DFT results

Calculations on La2CoIrGe2 in P-4m2 with BEEF-vdW yield a magnetic moment of 0.10 Bohr magnetons per atom.
Calculations on CaCr2As2 in P-3m1 with PET-OMat-S (machine-learned potential) (remark: not the ground state) yield a minimum optical phonon frequency ω_min at the Γ point (imaginary modes negative) of 102.3 cm-1.
Calculations on PbB2SnO6 in R-3 (uniaxially strained by +1% along [0001]) with LAK yield an energy relative to the unstrained structure of 0.167 meV/atom and a longitudinal stress in uniaxial tension (+) or compression (−) of 0.767 GPa.
With r²SCAN+D3(BJ), we obtain for ZnSe (remark: doubtful: it includes the strain energy of another functional's geometry) a heat of formation of -0.83 eV per atom. Experiment gives it a formation enthalpy of -163 kJ/mol.
With HSE06, we obtain for Cu3Sn in P63/mmc (remark: doubtful) a near-Fermi-level density of states (DOS, window half-width ≈ 0.2 eV) of 0.216 states/eV per atom.
Calculations on SrCaAuSb in F-43m (+1.5% strain along [100], no Poisson relaxation) with PET-OMAD-S (machine-learned potential) (remark: without LO-TO splitting) yield a highest-frequency Γ mode without LO–TO splitting of 152 cm-1.
Calculations on TiV3 in P4/mmm with HSE06 (remark: doubtful: it includes the strain energy of another functional's geometry) yield a heat of formation of 0.13 eV per atom.
Calculations on ordered Mg0.25Cd0.75S in P-43m with MACE-MPA-0 (machine-learned potential) yield a V/N of 25.5 Å³/atom.
With optB88-vdW, we obtain for CuCo5 in P-62m a magnetic moment of 1.32 Bohr magnetons per atom.
With PBEsol, we obtain for Y3Zr in Pm-3m (remark: without LO-TO splitting) a highest-frequency Γ mode without LO–TO splitting of 151 cm-1.
With PBEsol, we obtain for anticotunnite Li2S ((100)-plane biaxial strain: -1.5%, cell clamped out of plane) (remark: without LO-TO splitting) a highest-frequency Γ mode without LO–TO splitting of 492 cm-1. Experimentally, unstrained Li2S (Fm-3m) has a highest zone-centre phonon of 373 cm⁻¹ (powder, Raman spectroscopy).
With PET-OMat-S (machine-learned potential), we obtain for V2WB6 in R-3m an incompressibility of 267 GPa.